Q: What does HSE06 give for a neutral N vacancy (site 1 of 3) in B3N2P [C222] (72-atom cell)?
A: The theoretical largest energy gap near the Fermi level is 0.924 eV, the theoretical E_LUMO − E_HOMO is 0.924 eV, the total spin moment m_s of the cell is 1 Bohr magnetons and the maximum site-projected spin moment is 0.072 Bohr magnetons.

Task: estimate the r2SCAN+rVV10 result for a neutral oxygen vacancy in AgO2Rb [Pmmm] (32 atoms per supercell).
Answer: theoretical largest energy gap near the Fermi level 0.715 eV and theoretical E_LUMO − E_HOMO 0.715 eV

Task: estimate the PBEsol result for a neutral oxygen vacancy (site 2 of 2) in Cr2K2O8Pb [R-3m] (26 atoms per supercell).
Answer: theoretical largest energy gap near the Fermi level 1.718 eV and theoretical E_LUMO − E_HOMO 0.000 eV

Q: What does HSE06 give for N2Sc4Se3 [C2/m]?
A: The theoretical largest energy gap near the Fermi level is 2.294 eV and the theoretical E_LUMO − E_HOMO is 2.294 eV.

Q: What does HSE06 give for Ba4IrO6 [R-3c]?
A: The theoretical largest energy gap near the Fermi level is 1.482 eV, the theoretical E_LUMO − E_HOMO is 1.157 eV and the maximum site-projected spin moment is 0.692 Bohr magnetons.

Q: What does r2SCAN give for a neutral Li-on-Na antisite in NaLiMnS2 [P1] (30-atom cell)?
A: The theoretical largest energy gap near the Fermi level is 2.390 eV and the theoretical E_LUMO − E_HOMO is 2.390 eV.

Task: estimate the HSE06 result for antimony replacing tellurium (site 2 of 2) in Cd3S4Te2Zn3 [P3m1] (1/8 substitution) (remark: doubtful).
Answer: theoretical largest energy gap near the Fermi level 0.695 eV, total spin moment m_s of the cell 0.000 Bohr magnetons and maximum site-projected spin moment 0.000 Bohr magnetons

Q: What does HSE06 give for Li7O6Ta [R3]?
A: The theoretical largest energy gap near the Fermi level is 6.184 eV and the theoretical E_LUMO − E_HOMO is 6.184 eV.

Experiment gives Mo0.5W0.5Se2 (monolayer, P63/mmc) an optical gap of 1.65 eV (monolayer, 12 K, photoluminescence).
Q: What does HSE06 give for MoSe4W [R3m]?
A: The theoretical largest energy gap near the Fermi level is 1.414 eV and the theoretical E_LUMO − E_HOMO is 1.414 eV.

Q: What does DD-r2SCANH give for scandium replacing calcium in AlCa3Na3Sb4 [P63mc] (1/12 substitution) (remark: doubtful)?
A: The theoretical largest energy gap near the Fermi level is 0.503 eV, the theoretical E_LUMO − E_HOMO is 0.503 eV, the total spin moment m_s of the cell is 1 Bohr magnetons and the maximum site-projected spin moment is 0.383 Bohr magnetons.

Q: What does HSE06+SOC give for nitrogen replacing oxygen in FHMgO [Pnma] (1/8 substitution)?
A: The theoretical largest energy gap near the Fermi level is 2.895 eV, the theoretical E_LUMO − E_HOMO is 2.895 eV, the total spin moment m_s of the cell is 1 Bohr magnetons, the maximum site-projected spin moment is 0.588 Bohr magnetons and the max. abs. orbital moment on a single atom is 0.004 Bohr magnetons.

Q: What does LDA give for a neutral francium vacancy in AgCl6Fr2In [Fm-3m] (40 atoms per supercell)?
A: The theoretical largest energy gap near the Fermi level is 0.862 eV and the theoretical E_LUMO − E_HOMO is 0.000 eV.

Experimentally, ZnSiP2 (I-42d) has a band gap of 2.07 eV (experimental pseudodirect gap quoted from Landolt-Börnstein).
Task: estimate the HSE06 result for chalcopyrite zinc silicon phosphide [I-42d].
Answer: theoretical largest energy gap near the Fermi level 1.998 eV and theoretical E_LUMO − E_HOMO 1.998 eV

Task: estimate the r2SCANh result for mercury replacing indium in Ag2F7InMg [Imma] (1/4 substitution).
Answer: theoretical largest energy gap near the Fermi level 1.998 eV, theoretical E_LUMO − E_HOMO 0.726 eV, total spin moment m_s of the cell 1 Bohr magnetons and maximum site-projected spin moment 0.564 Bohr magnetons

Task: estimate the LDA result for CuGaSiSe4 [I-4].
Answer: theoretical largest energy gap near the Fermi level 1.341 eV and theoretical E_LUMO − E_HOMO 1.341 eV

Experimentally, undoped GdSF (P4/nmm) has a band gap of 2.53 eV (optical absorption edge).
Q: What does HSE06 give for a neutral fluorine self-interstitial in gadolinium fluorosulfide (GdSF) [P4/nmm] (24 atoms per supercell) (remark: doubtful: the result may owe much to the strain of another method's geometry)?
A: The theoretical largest energy gap near the Fermi level is 2.630 eV and the theoretical E_LUMO − E_HOMO is 0.000 eV.